Calculated properties

Task: estimate the CHGNet 0.3.0 (machine-learned potential) result for Pb2SeTe (R-3m) (+1.5% biaxial strain in the (0001) plane) (remark: without LO-TO splitting).
Answer: highest phonon wavenumber at q = 0 (without LO–TO splitting) 103 cm^-1

Task: estimate the PBEsol result for SrAl2Te4 (I422, #97) (remark: without LO-TO splitting).
Answer: highest phonon wavenumber at q = 0 (without LO–TO splitting) 342 cm^-1

Task: estimate the PBEsol result for Ca2Pd4SiGeAs2 (Amm2, #38) (remark: without LO-TO splitting).
Answer: highest phonon wavenumber at q = 0 (without LO–TO splitting) 347 cm^-1

Task: estimate the r2SCAN result for Cs2RbTlCl4 (I4/mmm, #139) (-2% uniaxial strain along [001]) (remark: without LO-TO splitting).
Answer: highest phonon wavenumber at q = 0 (without LO–TO splitting) 156 cm^-1

Q: What does HSE06 give for Hg2Zn4TeSSe4 (C2) (+1.2% shear strain between [100] and [010]) (remark: without LO-TO splitting)?
A: The highest phonon wavenumber at q = 0 (without LO–TO splitting) is 284 cm^-1.

Task: estimate the r2SCAN result for ZrFe4Au (F-43m, #216) (-0.5% biaxial strain in the (001) plane) (remark: without LO-TO splitting).
Answer: highest phonon wavenumber at q = 0 (without LO–TO splitting) 360 cm^-1

Q: What does HSE06 give for defect chalcopyrite MnGa2S4 (-1.5% biaxial strain in the (001) plane) (remark: without LO-TO splitting)?
A: The highest phonon wavenumber at q = 0 (without LO–TO splitting) is 363 cm^-1.

Task: estimate the EAM (force field) result for Ag7Cu (Fmmm, #69) (remark: without LO-TO splitting).
Answer: highest phonon wavenumber at q = 0 (without LO–TO splitting) 183 cm^-1

Task: estimate the MACE-MPA-0 (machine-learned potential) result for Ti4O (Pm-3m, #221) (on the lattice of Zr4O) (remark: without LO-TO splitting).
Answer: highest phonon wavenumber at q = 0 (without LO–TO splitting) 185 cm^-1

Q: What does r2SCAN give for Cs4Sn3PbSb4 (P3m1, #156) (remark: without LO-TO splitting)?
A: The highest phonon wavenumber at q = 0 (without LO–TO splitting) is 160 cm^-1.

Task: estimate the HSE06 result for YScCO (P63mc) (remark: without LO-TO splitting).
Answer: highest phonon wavenumber at q = 0 (without LO–TO splitting) 657 cm^-1

Task: estimate the r2SCAN result for Au2CrO2 (P-3m1, #164) (remark: without LO-TO splitting).
Answer: highest phonon wavenumber at q = 0 (without LO–TO splitting) 576 cm^-1

Task: estimate the HSE06 result for V4PdZn (P4/mmm, #123) (remark: without LO-TO splitting).
Answer: highest phonon wavenumber at q = 0 (without LO–TO splitting) 321 cm^-1

Q: What does HSE06 give for CrPd4 (I4/m, #87) (remark: not the ground state; without LO-TO splitting)?
A: The highest phonon wavenumber at q = 0 (without LO–TO splitting) is 196 cm^-1.

Q: What does PBEsol give for Ga4B2N4AsP (Cm) (remark: without LO-TO splitting)?
A: The highest phonon wavenumber at q = 0 (without LO–TO splitting) is 838 cm^-1.

Task: estimate the r2SCAN result for LuBiO4 (C2/c, #15) (remark: without LO-TO splitting).
Answer: highest phonon wavenumber at q = 0 (without LO–TO splitting) 642 cm^-1

Q: What does PET-OMat-S (machine-learned potential) give for MgIn2SnN4 (I-42m) (remark: without LO-TO splitting)?
A: The highest phonon wavenumber at q = 0 (without LO–TO splitting) is 591 cm^-1.

Measurements on unstrained PbTe (rocksalt, Fm-3m) find a highest zone-centre phonon of 31.46 cm⁻¹ (296 K, inelastic neutron scattering).
Task: estimate the LDA result for rock-salt PbTe (Fm-3m) (+3.6% uniaxial strain along [111]) (remark: without LO-TO splitting).
Answer: highest phonon wavenumber at q = 0 (without LO–TO splitting) 52 cm^-1

Task: estimate the PBEsol result for ScBiSbInO6 (R3, #146) (at 2 GPa) (remark: without LO-TO splitting).
Answer: highest phonon wavenumber at q = 0 (without LO–TO splitting) 651 cm^-1

Task: estimate the PBEsol result for Ti3Ir (Fm-3m, #225) (remark: without LO-TO splitting).
Answer: highest phonon wavenumber at q = 0 (without LO–TO splitting) 233 cm^-1

Task: estimate the PET-OMat-S (machine-learned potential) result for Pb5SSe2Te2 (R3m, #160) (remark: without LO-TO splitting).
Answer: highest phonon wavenumber at q = 0 (without LO–TO splitting) 187 cm^-1

Q: What does r²SCAN+rVV10 give for HfTe2 (P6_3mc, #186) (remark: without LO-TO splitting)?
A: The highest phonon wavenumber at q = 0 (without LO–TO splitting) is 188 cm^-1.

Task: estimate the r2SCAN result for La2Al2TeSe3 (Pm, #6) (remark: without LO-TO splitting).
Answer: highest phonon wavenumber at q = 0 (without LO–TO splitting) 319 cm^-1

Task: estimate the rVV10 result for alpha-Bi2SeO5 (Aem2, #39) (+0.8% uniaxial strain along [001]) (remark: without LO-TO splitting).
Answer: highest phonon wavenumber at q = 0 (without LO–TO splitting) 743 cm^-1